compound & symmetry & system & theory & remark & result & expt. \\
\hline
Co2Ni3P3 & I4/mmm & - & r2SCAN & - & magnetic moment 0.00 μB/atom & - \\
orthorhombic inverse perovskite Sr3SiO & - & - & HSE06 & - & theoretical band gap 0.69 eV & band gap 0.84 eV (powder, diffuse reflectance) \\
delafossite LaCuO2 & R-3m, no. 166 & (01-12) slab & r2SCAN & - & surface energy 0.60 J/m2 & - \\
LiGeS2 & Pbam, no. 55 & - & HSE06 & - & formation energy -0.72 eV/atom & - \\
Na2Sr2HgPo2Te & R-3m, no. 166 & - & HSE06 & - & theoretical band gap 1.54 eV & - \\
bunsenite (NiO) & - & - & r²SCAN, quasi-harmonic to first order & - & mean linear thermal expansion at 300 K by r2SCAN 9.8 10⁻⁶/K; mean linear thermal expansion from 300 to 1000 K by r2SCAN 11.3 10⁻⁶/K; mean Grüneisen parameter at 300 K by r2SCAN 1.66; thermal pressure coefficient at 300 K by r2SCAN 6.19 MPa/K & linear thermal expansion coefficient 14 10⁻⁶/K; NiO (trigonal, R-3m): Grüneisen parameter 1.391 (single crystal, 296 K, ultrasonic pulse) \\
La5Y3O12 & I213, no. 199 & (111) slab & r2SCAN & - & surface energy 0.85 J/m2 & - \\
ordered Mg0.25Cd0.25Zn0.5Se & I-4, no. 82 & start: r²SCAN & G₀W₀@r²SCAN & - & least direct gap by G0W0 from r2SCAN 2.84 eV; excess of the least direct gap over the band gap by G0W0 from r2SCAN 0.00 eV & - \\
NaO2 & Pnma, no. 62 & - & r2SCAN & - & mean surface energy of the equilibrium shape 0.24 J/m²; share of the equilibrium shape on its main form of face 76 %; flatness of the equilibrium shape 1.32; elongation of the equilibrium shape 1.33; sphericity of the equilibrium shape 0.78; formation energy of a 5 nm particle -0.820 eV per atom & - \\
LiTlHgZnS4 & I-4, no. 82 & - & r2SCAN & - & bulk modulus 50 GPa & - \\
CsGaTe2 & C2/c, no. 15 & - & HSE06 & - & theoretical band gap 2.13 eV & - \\
GdGa18B5N24 & P1, no. 1 & (012) slab & r2SCAN & may be polar & surface energy 1.46 J/m2 & - \\
BaIr4Bi12 & Im-3 & - & r²SCAN+rVV10 & - & surface energy of the lowest termination of the easiest face 0.51 J/m² & - \\
Li2CdSnS4 & Pmn21 & - & HSE06 & - & theoretical least direct gap 3.07 eV; theoretical band gap with spin-orbit coupling 3.05 eV & band gap 3.26 eV (orthorhombic) \\
norbergite-type Al3BO6 & - & F atom occupying an O lattice site & the study of a defect in DD-RSH-CAM (with r²SCAN's lattice and size correction) & - & defect's donor level by DD-RSH-CAM, below the conduction-band bottom 2.74 eV; defect's acceptor level by DD-RSH-CAM, above the valence-band top 7.00 eV; defect's deepest level by DD-RSH-CAM, from the nearer band edge 2.74 eV & - \\
Bi2Ge2S5 & P-3m1 & - & HSE06 & - & band gap of a free layer in HSE06 1.20 eV & - \\
In3AsSe6 & P-1 & interstitial H & r²SCAN+rVV10, against HSE06's band edges & - & defect's deepest level, from the nearer band edge 0.30 eV; defect's donor level, below the conduction-band bottom 0.30 eV; defect's acceptor level, above the valence-band top 1.11 eV; formation energy of interstitial H⁺ at the valence-band top 0.37 eV & - \\
Au4Ge3P5 & P1, no. 1 & (100) slab & RPBE & - & adsorption energy of H by RPBE -0.32 eV; adsorption energy of Cl by RPBE -0.99 eV; adsorption energy of H less that of Cl by RPBE 0.67 eV & - \\
Sr3Pd4H12 & P4/mmm, no. 123 & - & r2SCAN & - & magnetic moment 0.00 μB/atom & - \\
Cs2K2Mg3F10 & I4/mmm, no. 139 & - & r2SCAN & - & magnetic moment 0.00 μB/atom & - \\
Sc4Ru3In & P4/mmm, no. 123 & (110) slab & r2SCAN & - & surface energy 1.75 J/m2 & - \\
Hf2SiN4 & Fd-3m, no. 227 & (311) slab & r2SCAN & - & surface energy 1.51 J/m2 & - \\
KPb5ScO12 & C2/m, no. 12 & - & r²SCAN+rVV10 & - & formation energy -1.46 eV/atom & - \\
Hf2Zr5InC6Sb & P3m1 & - & r2SCAN & - & volume 15.1 Å³/atom & - \\
Pd3B & Pnma & - & r2SCAN & - & magnetic moment 0.00 μB/atom & - \\
Hf6C5Sb2 & R-3m, no. 166 & - & r²SCAN+rVV10 & - & volume 15.7 Å³/atom & - \\
YGe & Pnma & - & r2SCAN & - & shear modulus 63 GPa; Young's modulus 151 GPa & - \\
NdPtSb & P63mc, no. 186 & - & r2SCAN & - & formation energy -1.26 eV/atom & - \\
Li2Ge(OH)6 & P-3, no. 147 & - & the RPA on parting layers (on PBEsol's orbitals, with r²SCAN+rVV10's spacing and relaxation) & - & exfoliation energy by the RPA 26.3 meV/Å² & - \\
Ti3V3Ni16Si7 & Fmm2, no. 42 & - & r2SCAN & - & theoretical band gap 0.00 eV & - \\
Ta8CuAu3 & Pmmm, no. 47 & - & r2SCAN & - & density 16.94 g/cm³; cohesive energy 6.57 eV/atom; states at Fermi level 0.562 per eV per atom & - \\
sulvanite-type Cu3VTe4 & - & - & an optimally tuned hybrid (PBE-based) & - & tuned share of exact exchange at short range 13.7 %; spread of the Wannier function that it's tuned on 3.26 Å² & - \\